Calculated properties

| compound | symmetry | case | theory | remark | highest zone-center phonon [cm-1] | observed |
|---|---|---|---|---|---|---|
| Mo2W5 | R-3m | on the lattice of Ta2W5 | DFT-PBEsol | without LO-TO splitting | 221 | - |
| Hg5 Mg1 S2 Te4 | P3m1 | - | MACE-MPA-0 (machine-learned potential) | without LO-TO splitting | 255 | - |
| Mo2 Pt1 Ti3 | P4/mmm | pressure: 2 GPa | DFT-r2SCAN | without LO-TO splitting | 304 | - |
| Mo1 W3 | Immm | ε$_{biax}$ = -1% in the (010) plane | PET-OMat-S (machine-learned potential) | without LO-TO splitting | 253 | - |
| orthorhombic MgSiN2 | Pna21 | +2.25% biaxial strain in the (100) plane, other dimensions held | DFT-r2SCAN | without LO-TO splitting | 923 | unstrained MgSiN2 (wurtzite-derived orthorhombic, Pna21): highest zone-centre phonon 1026 cm⁻¹ (powder, Raman) |
| In2Al2P3As | P-4m2 | - | PET-MAD-S 1.6 (machine-learned potential) | without LO-TO splitting | 422 | - |
| F6 Sc1 Tl1 | R$\bar{3}$ | uniaxial [0001] strain of +1.2% | DFT-r2SCAN | without LO-TO splitting | 578 | - |
| B2 VRu | - | - | DFT (LDA) | without LO-TO splitting | 81 | - |
| TaIrRhZn | I-4m2 | - | SevenNet-l3i5 (machine-learned potential) | without LO-TO splitting | 167 | - |
| W3TiV2C6 | P3m1 | - | DFT-PBEsol | without LO-TO splitting | 719 | - |
| Ga1 Ir1 S1 | Pmn2$_1$ | - | SOGGA | without LO-TO splitting | 439 | - |
| SrSnBr6 | Fm-3m | - | DFT-r2SCAN | without LO-TO splitting | 201 | - |
| B1 Co2 La1 Sn2 | P4/mmm | - | DFT-HSE06 | without LO-TO splitting | 468 | - |
| Al6 As5 Sb1 | P3m1 | ε$_{biax}$ = +1.5% in the (0001) plane | DFT-PBEsol | without LO-TO splitting | 374 | - |
| Bi1 La1 O6 Rh1 | P312 | - | MACE-MPA-0 (machine-learned potential) | without LO-TO splitting | 571 | - |
| hexagonal CdTe | - | uniaxial [0001] strain of -0.5% | CHGNet 0.3.0 (machine-learned potential) | without LO-TO splitting | 106 | unstrained CdTe (F-43m): highest zone-centre phonon 141 cm⁻¹ (Raman scattering) |
| As1 Ga1 In1 Sb1 | Pmm2 | - | DFT-PBEsol | without LO-TO splitting | 231 | - |
| TiVS2Te2 | P-6m2 | on the lattice of TiMoS2Te2 | rVV10 | without LO-TO splitting | 345 | - |
| Nb1 O12 Yb6 | R$\bar{3}$ | - | DFT-r2SCAN | without LO-TO splitting | 749 | - |
| Al2 In1 Zr1 | I$\bar{4}$m2 | - | HISS | without LO-TO splitting | 322 | - |
| Hf1 Sc1 Zn4 | P4/mmm | - | DFT-PBEsol | without LO-TO splitting | 224 | - |
| orthorhombic Bi$_2$SiO$_5$ | Cmc2$_1$ | ε$_{biax}$ = -0.5% in the (100) plane | DFT-r2SCAN | without LO-TO splitting | 1039 | - |
| Nb2 Ta2 V1 | C2/m | - | DFT-PBEsol | without LO-TO splitting | 197 | - |
| AlYZn4 | P6/mmm | - | MACE-MPA-0 (machine-learned potential) | without LO-TO splitting | 201 | - |